DFT results

We ran r²SCAN on Ta2Ti2C3(101) in C2/m and found that its surface energy γ is 2.2 J m⁻². When InGa3As4 in P-43m is calculated with the study of doping limits (r²SCAN+rVV10, against HSE06's band edges), the n-type pinning energy below the CBM is -0.58 eV, the p-type Fermi level limit above E_v is -0.70 eV and the min(n-type doping limit below CBM, p-type doping limit above VBM) is -0.70 eV. We ran r²SCAN on L12 SnNi3 in Pm-3m and found that its density is 9.76 g/cc, its decomposition energy (negative if stable) is 6 meV/atom, its E_coh is 4.43 eV atom⁻¹ and its DOS(E_F) is 0.53 per eV per atom. When Gd3Te4 in C2/m is calculated with r²SCAN, the highest magnetic moment on any atom is 7.10 μB, the μ_0M is 0.00 T, the magnitude of the spin polarization at the Fermi level is 0.00 % and the energy of the lowest non-ferromagnetic order relative to the ferromagnetic state is -12 meV per magnetic atom. We ran r²SCAN on TiCaF5 in C2/c and found that its density is 2.92 g/cc, its decomposition energy (negative if stable) is 2 meV/atom and its E_coh is 5.50 eV atom⁻¹. When NaMgAs in P4/nmm is calculated with HSE06, the calculated band-gap energy is 1.9 eV. When Zn5TeSe4(11-20) in R3m is calculated with r²SCAN, the IP is 5.7 eV. We ran r²SCAN on LaBa3O4(100) in C2/m and found that its surface energy γ is 0.4 J m⁻². We ran r²SCAN on a neutral oxygen vacancy in OsSrO3 in Pnma (O-rich conditions) and found that its energy of formation is 4.2 eV. When In3AsP2(33-1) in Cc is calculated with r²SCAN+rVV10, the surface energy γ is 0.8 J m⁻². When ZnMgS2 in I-42d is calculated with HSE06, the calculated band-gap energy is 4.0 eV. We ran r²SCAN on Zr5U3N8 in R-3m (remark: the magnetic order is undecided) and found that its magnetization M is 0.3 μB per atom. When BaCuSeF in P4/nmm (gap: HSE06, wavelength: 589, thickness: 500) is calculated with r²SCAN with independent particles and HSE06's gap, at long wavelengths, the static refractive index in the independent-particle approximation is 2.30 and the independent-particle birefringence Δn in the long-wavelength limit is 0.147. We ran r²SCAN on ScSiS3 in P-31m and found that its average volume per atom is 22 A^3/atom. We ran r²SCAN+U on orthorhombic VCaO3 and found that its modulus of rigidity is 100 GPa and its modulus of elasticity is 255 GPa. When Sc30C40Cl in C2 (spin-restricted) is calculated with r²SCAN, the heat of formation is -0.5 eV atom⁻¹. We ran r²SCAN on Ir2Ba3O9(10-14) in R-3c and found that its surface energy γ is 0.7 J m⁻². As measured, the (110) surface of TiO2 (P42/mnm) has an ionisation energy of 8 eV ((110) face). We ran r²SCAN on the (110) surface of rutile TiO2 in P42/mnm and found that its IP is 7.6 eV. When Bi3SbSe3 in P21/m is calculated with r²SCAN+rVV10, the modulus of rigidity is 16 GPa and the modulus of elasticity is 40 GPa. We ran r²SCAN on Cd2RhCe in Cmcm and found that its magnetization M is 0.0 μB per atom. We ran r²SCAN+rVV10 on TiEr8Eu7Te16 in R-3m and found that its modulus of rigidity is 32 GPa and its modulus of elasticity is 80 GPa. When CrMo4 in I4/m is calculated with r²SCAN (remark: 53% if the elements aren't told apart), the fractional area of the dominant set of symmetry-equivalent faces on the Wulff polyhedron is 35 %. When Pt3Nb in I4/mmm is calculated with r²SCAN, the modulus of rigidity is 112 GPa and the modulus of elasticity is 296 GPa. When Ga3Ca2Ge in P3m1 is calculated with r²SCAN+rVV10, the modulus of rigidity is 43 GPa and the modulus of elasticity is 102 GPa. We ran r²SCAN+rVV10 on AlGaBaTe4 in P4/nbm and found that its average volume per atom is 35 A^3/atom. We ran r²SCAN on IrNi3La2 in R-3m and found that its K_0 is 129 GPa. When Al4Zr3C6 in R-3m is calculated with r²SCAN, the calculated band-gap energy is 0.0 eV. We ran r²SCAN on CdSO3 in P21/c and found that its K_0 is 47 GPa. When pentacopper silicide in P-62m is calculated with r²SCAN, the average volume per atom is 12 A^3/atom. We ran r²SCAN+rVV10 on rock-salt lutetium monobismuthide and found that its K_0 is 63 GPa. We ran r²SCAN on W4TiHf(311) in F-43m and found that its molecular H2O adsorption energy (DFT, r2SCAN) is -1.13 eV. When Mg4HgCd8Zn3Te16 in I-4 is calculated with HSEsol, the heat of formation is -0.6 eV atom⁻¹.